DFT results

* KO3Cl phase II: RS-DDH calculated bandgap energy 8.95 eV; vs experimental value: KO3Cl (P21/m): band gap = 8.0 eV (reflection and photoemission yield spectra)